Simulation summary

TASK run on Si3Sn in Pmmn, with the lattice vectors of GeSi3 finished: theoretical E_gap = 0.5 eV
PBEsol run on C2Hf2In2Ti3V in Fmmm finished: theoretical E_gap = 0.0 eV
TM run on Al5P3AsSb in R3m finished: theoretical E_gap = 0.2 eV
HSE06 run on Ba4SSe3 in P4/mmm finished: theoretical E_gap = 2.9 eV
MS1 run on InAlB2N4 in Pm, -1.5% uniaxial strain along [001] finished: theoretical E_gap = 2.5 eV
PBEsol run on Cd2Se3Zn in P3m1, uniaxially strained by -3% along [0001], zero transverse strain finished: theoretical E_gap = 0.7 eV; vs experiment: unstrained Cd2Se3Zn (alloy, P63mc): band gap = 1.99 eV (295 K, photoluminescence)
HSE06 run on BaLa2Se3 in P-3m1, [11-20]–[0001] shear strain: +2.4% finished: theoretical E_gap = 0.0 eV
B1WC run on Hg3S2Se2Zn in Cmm2 finished: theoretical E_gap = 0.6 eV
AM05 run on C2PSbTi4 in P-6m2 finished: theoretical E_gap = 0.0 eV
HSE06 run on CdS5Sn4 in R-3m finished: theoretical E_gap = 0.2 eV
mBEEF run on LaYBi2 in R-3m, +1% biaxial strain in the (10-10) plane finished: theoretical E_gap = 0.0 eV
r²SCAN+rVV10 run on GeLi4Pd4 in I4/mmm finished: theoretical E_gap = 0.0 eV
HSEsol run on argentous oxide in Cmcm finished: theoretical E_gap = 0.8 eV; vs experiment: Ag2O (Pn-3m): band gap = 1.4 eV (direct, approximate)
HSE06+D3(BJ) run on Al4S4SeTe in Cm finished: theoretical E_gap = 1.5 eV
PBEsol run on AgAs2Au3Ba4P2 in Imm2 (remark: doubtful: it relaxed to a cell whose proportions differ from the given one's by over 8%) finished: theoretical E_gap = 0.0 eV
LDA run on As2Pt2Sr in I4/mmm finished: theoretical E_gap = 0.0 eV; vs experiment: As2Pt2Sr (CaBe2Ge2 type, P4/nmm): band gap = 0 eV (a metal, no gap)